Simulation summary

compound  symmetry  case  functional  cell volume per atom [Å3/atom]  lab value
tetragonal Zr₂Nb₂CN₃  I4/mmm, #139  at 10 GPa  PBEsol  11.0  -
rutile (TiO₂)  -  +2% uniaxial strain along [100]  Buckingham (force field)  10.2  unstrained TiO2 (P42/mnm): volume = 10.39 Å³/atom (diffraction)
monoclinic WRu₃O₈  C2/m, #12  -3% biaxial strain in the (010) plane  PBEsol  10.6  -
cubic Cs₂TlBiBr₆  Fm3̄m, #225  +1.5% biaxial strain in the (001) plane  PET-OMat-S (machine-learned potential)  45.5  -
monoclinic NiVTe₄  P2₁/m, #11  +1.2% uniaxial strain along [010]  MACE-MPA-0 (machine-learned potential)  25.8  -
Ga5AlN5P  P3m1  +3% biaxial strain in the (0001) plane  PBE  13.5  -
tetragonal SrPbHfTiO₆  I4̄, #82  +2% biaxial strain in the (100) plane  PBEsol  13.1  -
orthorhombic Ni₂InSb  Pmma, #51  -  PBE  17.6  -
hexagonal Zn₂Al₂O₅  P6₃/mmc, #194  -2% biaxial strain in the (10-10) plane  rigid-ion Morse (force field)  9.9  -
tetragonal ordered Cd₀.₅Hg₀.₅S  P4̄m2, #115  -1.5% biaxial strain in the (001) plane  Stillinger-Weber (force field)  24.6  -
orthorhombic CoPbH₃  Cmcm, #63  at 4 GPa  rVV10  10.7  -
monoclinic ordered SnCd₀.₅Zn₀.₅O₂  Pm, #6  -  MACE-MPA-0 (machine-learned potential)  16.4  -
monoclinic ordered Ti₀.₇₅Zr₀.₂₅O₂  Pm, #6  -  PBE  18.0  -
L12 Fe₃Pt  Pm3̄m, #221  -  PBE  13.2  volume = 12.97 Å³/atom (diffraction)
FeMn2Ni  P4/mmm  -  PBE  10.6  -
HfTiGe2  Pmma  +0.75% biaxial strain in the (001) plane  PBE  17.8  -